DFT results

Compound & Symmetry & System & Theory & Remark & Largest spin moment on one atom [μB] & lab value \\
\hline
orthorhombic MnCoF$_4$ & Cmmm, orthorhombic & - & r²SCANh & not the ground state & 4.267 & - \\
trigonal Ge$_2$InSbSe$_5$ & P3m1, trigonal & neutral Ge$_{i}$, 36-atom cell & DFT (LDA) & - & 0.000 & - \\
tetragonal IrMn & P4/mmm, tetragonal & - & DFT (LDA) & doubtful & 0.801 & - \\
rhombohedral MnS (manganous sulfide) & R$\bar{3}$m, rhombohedral & - & DFT (LDA) & - & 3.975 & MnS (α, Fm-3m): ordered moment 5 μB (for Mn, 4.2 K) \\
rhombohedral SbNi$_2$AlO$_6$ & R3, rhombohedral & Zn$_{Al}$, 1 in 4 & DFT (LDA) & - & 1.431 & - \\
rhombohedral ScIn$_2$AlO$_6$ & R3, rhombohedral & Zn$_{In}$ (site 2 of 2), 12.5% Zn & DFT-PBEsol & - & 0.078 & - \\
orthorhombic Na$_2$NiAlF$_7$ & Imma, orthorhombic & - & DFT (r2SCAN) & - & 1.723 & Na2NiAlF7 (phase not stated): ordered moment 1.1 μB (for Ni, 4.2 K, neutron diffraction) \\
Mg6CdFeO8 & P4/mmm & - & DFT-PBEsol & - & 3.574 & - \\
orthorhombic LiLa$_4$AuO$_8$ & Cmmm, orthorhombic & Ba$_{La}$ (site 2 of 2), 1 in 8 & DFT-PBEsol & - & 0.063 & - \\
calcite-type iron(III) borate & R$\bar{3}$c, rhombohedral & - & DFT (LDA) & - & 3.986 & ordered moment 4.7 μB (for Fe, at 77 K) \\
α-disodium disulfide & - & Br$_{S}$ (site 2 of 2), 5.56% Br & HSE03 & - & 0.113 & - \\
rhombohedral Li$_2$MgMn$_3$O$_8$ & R$\bar{3}$m, rhombohedral & - & DFT (r2SCAN) & - & 2.573 & Li2MgMn3O8 (cation-ordered cubic spinel, P4332): ordered moment 3 μB (powder, for Mn, 1.8 K, SQUID magnetisation isotherm up to 7 T) \\
rhombohedral CrF$_3$ (chromic fluoride) & R$\bar{3}$c, rhombohedral & - & AM05 & - & 2.755 & ordered moment 3 μB (rhombohedral VF3 type, for Cr, neutron diffraction) \\
triclinic Ga$_3$Al$_9$O$_{17}$N & P1, triclinic & - & DFT-PBEsol & - & 0.563 & - \\
MnBi2Se2Te2 & R-3m & sheet, 1 layer & PW91 & - & 4.454 & - \\
cubic Ba$_2$MgReO$_6$ (barium magnesium rhenium oxide) & Fm$\bar{3}$m, cubic & - & rSCAN & - & 0.806 & - \\